First-principles data

Ga2 Mg2 O5 in #194, lattice parameters set to Mg2In2O5 values by RS-DDH => calculated smallest direct gap 3.408 eV, median energy of the optical transitions 9.606 eV
Ba1 Pb1 Sr1 in #129 by rVV10 => formation energy -0.51 eV/atom
Ba2 Ru1 Se6 Sr1 in #87 by HSE06 => magnetic moment 0.00 μB/atom
I6 Pb1 Pd1 in #166, (0001) biaxial strain, ε = +0.75% by PBEsol (remark: doubtful: the average over energy may be far from the value at the Fermi level itself, and can even change the other way) => density of states within about 0.2 eV of the Fermi level 0.442 states/eV per atom
barium platinate (BaPtO3) in #182 by evGW0@r²SCAN => calculated smallest direct gap 4.423 eV
Pt1 Si3 Sr1 in #107 by r²SCAN => density 6.581 g/cm³, mean distance to the nearest neighbour 2.594 Å, lattice constant a 4.324 Å, lattice constant c 9.905 Å, mean distance from the Si site to its first shell of neighbours 2.517 Å [measured: a = 4.313 Å (X-ray powder diffraction)]
Cd3 S1 Se2 in #156 by PBEsol => formation energy -0.57 eV/atom
HfTa4C3N in Cm, +1% uniaxial strain along [100], other dimensions held by LDA => calculated band gap 0.00 eV
Au1 Pd4 in #166 by vdW-DF3-opt2 => density of states within about 0.2 eV of the Fermi level 1.776 states/eV per atom
Y2SO6 in I-42m by HSE06 => calculated smallest direct gap 7.255 eV
Mg2Sn5ZnO8 in P4mm by LDA => calculated band gap 0.87 eV
S7 Se1 Ti2 Zr2 in #156 by rev-vdW-DF2 => reflectance at 589 nm 44.58 %, refractive index at 589 nm 3.003, extinction coefficient at 589 nm 2.377, refractive index at 193 nm 1.468, extinction coefficient at 193 nm 1.910
Cs2 I5 Sc1 in #123, uniaxially strained by +1.5% along [001], zero transverse strain by HSE06 => calculated smallest direct gap 3.146 eV, energy relative to the unstrained cell 0.979 meV/atom, uniaxial stress, positive in tension 0.411 GPa
C1 N1 Si2 V4 in #164 by r²SCAN+D3(BJ)-ATM => volume 11.0 Å³/atom
hexagonal strontium nickelate in #194 by HSE06 => lattice constant a 5.385 Å, lattice constant c 4.733 Å, density 5.430 g/cm³, mean distance to the nearest neighbour 2.016 Å [measured: a = 5.355, c = 4.86 Å]
Mo1 Pt2 Se6 in #12 by r²SCAN+rVV10 => magnetic moment 0.22 μB/atom
Fe1 Ni4 Pd3 in #139 by PBEsol => lattice constant a 3.697 Å, lattice constant c 14.28 Å, density 10.38 g/cm³, mean distance to the nearest neighbour 2.545 Å
Hg1 S2 Se2 Zn3 in #25 by PBEsol (remark: doubtful) => mean electronic relative permittivity 8.075, long-wavelength refractive index (mean over directions) 2.842
nevskite (BiSe) in P-3m1, +3% shear strain between [11-20] and [0001] by GFN1-xTB (tight binding) => energy relative to the unstrained cell 2.261 meV/atom, shear stress 0.921 GPa
Al3 Fe4 Ge1 in #123 by optB86b-vdW (remark: doubtful: it includes the strain energy of another functional's geometry) => formation energy -0.30 eV/atom
Cs2LiRuC6N6 in Fm-3m by PBEsol => volume 19.0 Å³/atom
Cs1 S2 Ti1 in #160 by PBEsol (remark: doubtful) => density of states within about 0.2 eV of the Fermi level 0.667 states/eV per atom, mean Fermi velocity 2.729 10⁵ m/s
Ba4CuAuSi6 in Fmm2 by SevenNet-0 (machine-learned potential) => bulk modulus 50 GPa
Ta3Co4Ge2Si2 in Immm by MACE-MPA-0 (machine-learned potential) => bulk modulus 231 GPa